First-principles data

PBEsol predicts that In7P5As2 [#44] (Imm2 ordering, 29% unlike pairs) has a theoretical min. direct gap of 0.163 eV.
PBEsol gives TiSn3O8 [#42] (under 3 GPa) a cell volume per atom of 27 Å³/atom.
PBEsol predicts that GdScFe4 [#216] (under 6 GPa) (remark: not the ground state) has a DOS within ~0.2 eV of E_F of 0.927 states/eV per atom, a spin polarisation of the electronic states near the Fermi level of -10.05 % and a maximum site-projected spin moment of 6.653 μB.
PBEsol predicts that L12 Fe3Al has a density ρ of 6.845 g/cm³, a mean distance to the closest neighbouring atom of 2.555 Å, a unit-cell edge length a of 3.614 Å and an Al-site bond length averaged over the 12 nearest neighbours of 2.555 Å. Experiment gives Fe3Al (Fm-3m) a density of 6.72 g/cm³.
MACE-MPA-0 (machine-learned potential) gives CoRh [#156] a cell volume per atom of 13 Å³/atom.
PBEsol gives YB3O6 [#72] (under biaxial strain of -1.2% in the (100) plane) a m_e* of 0.84 mₑ.
LDA gives AuBe5-type ZrNi5 [F-43m] (remark: doubtful) a net magnetization of 0.1 μB per atom.
PET-OMat-S (machine-learned potential) predicts that InGa2AlSb4 [Pmm2] (at 6 GPa) has a minimum optical phonon frequency ω_min at the Γ point (imaginary modes negative) of 25.85 cm-1.
PBE predicts that NaFeSn2O6 [C2/c] (spins ferromagnetic) (remark: doubtful: it includes the strain energy of another functional's geometry) has a formation enthalpy of -1.3 eV atom⁻¹.
vdW-DF gives Mg2Zn2Se3Te [Pm] a m_e* of 0.13 mₑ.
PBE gives GeHfO4 [#11] (remark: doubtful: it includes the strain energy of another functional's geometry) a formation enthalpy of -2.5 eV atom⁻¹.
HSE06@PBE gives a sheet of CaZnCl4 (+3% biaxial strain in its plane) an IP of 8.9 eV.
GW (G₀W₀@PBE) predicts that 2H-CuScO2 (under biaxial strain of -3% in the (0001) plane) has a theoretical min. direct gap of 3.448 eV. Experiment gives unstrained CuScO2 (3-layer polytype, R-3m) an optical gap of 3.88 eV (powder, UV-vis absorption spectra).
r2SCAN gives In3AlP3As [Amm2] (at 1 GPa) a DOS within ~0.2 eV of E_F of 0.475 states/eV per atom.
PBE predicts that RuCoNi2Si8 [Cmmm] has a longest Si bond length in the first coordination shell of 2.922 Å.
PBE predicts that Al5PAs4 [R3m] (+3% biaxial strain in the (0001) plane, other dimensions held) has a mean distance to the closest neighbouring atom of 2.485 Å, a minimum first-shell distance around P of 2.407 Å and a longest P bond length in the first coordination shell of 2.497 Å.
rSCAN predicts that Ba3RhMn2O9 [#160] has a net magnetization of 0.1 μB per atom.
r²SCAN+D3(BJ) predicts that ScB5N6 [#189] (same cell size and shape as AlB5N6) has a m_e* of 0.70 mₑ.
PBE predicts that ordered Ga0.75Al0.25P [#38] has a m_e* of 0.26 mₑ.
PET-OMat-S (machine-learned potential) predicts that Rb2Mg2SbBi [P4mm] has a formation enthalpy of -0.5 eV atom⁻¹.
MACE-MPA-0 (machine-learned potential) gives Mg2LiSc3In2 [P-4m2] an elastic modulus C44 of 54.97 GPa.
LDA gives rock-salt ScN a cell volume per atom of 11 Å³/atom. In experiments on ScN (Fm-3m), the volume is 10.94 Å³/atom (diffraction).
rigid-ion Morse (force field) predicts that ordered Mg0.4Zn0.6O [#12] has a cell volume per atom of 9 Å³/atom.
r2SCAN predicts that AgCu2Al [#187] has an average band velocity magnitude at E_F of 10.07 10⁵ m/s.